Calculated properties

cubic Na₃SbSe₄ was studied in hybrid DFT (HSE06), where its calculated bandgap energy equals 2.1 eV.
Within DFT (r2SCAN), zinc manganese nitride (ZnMnN₂) (P1, No. 1) is found to have a mean atomic volume of 11 Å³ per atom.
Within r2SCAN+rVV10, CrTiO3 (R3c) is found to have a maximum magnetic moment on an individual atom of 2.59 Bohr magnetons and a saturation magnetic polarisation Js of 0.92 T.
Within derived from G0W0 with the Bethe-Salpeter equation (from r2SCAN), Rb2O2 (Immm) is found to have a calculated abs(Eg,opt − 3.9 eV) of 0.41 eV.
When B2H6 (P21/c) is measured, the volume is 9.92 Å³/atom (diffraction). Within r2SCAN+D4, B₂H₆ (C2/m, No. 12) is found to have a mean atomic volume of 9 Å³ per atom.
Within DFT (PBE), barium chromium iodide (BaCrI₄) (I4₁md, No. 109) is found to have a maximum magnetic moment on an individual atom of 3.64 Bohr magnetons, a saturation magnetic polarisation Js of 0.17 T and an energy by which FM order is favored over the best competing order of 12 meV per magnetic atom.
Within r2SCAN+rVV10, Sr₂CoO₂Cl₂ (I4/mmm, No. 139) is found to have a calculated bandgap energy of 1.5 eV.
lanthanum titanium oxide (La₂Ti₃O₉) (P4/mmm, No. 123) was studied in r2SCAN+U, where its ρ_calc equals 5.30 g cm⁻³ and its energy above the convex hull of competing phases equals 23 meV/atom.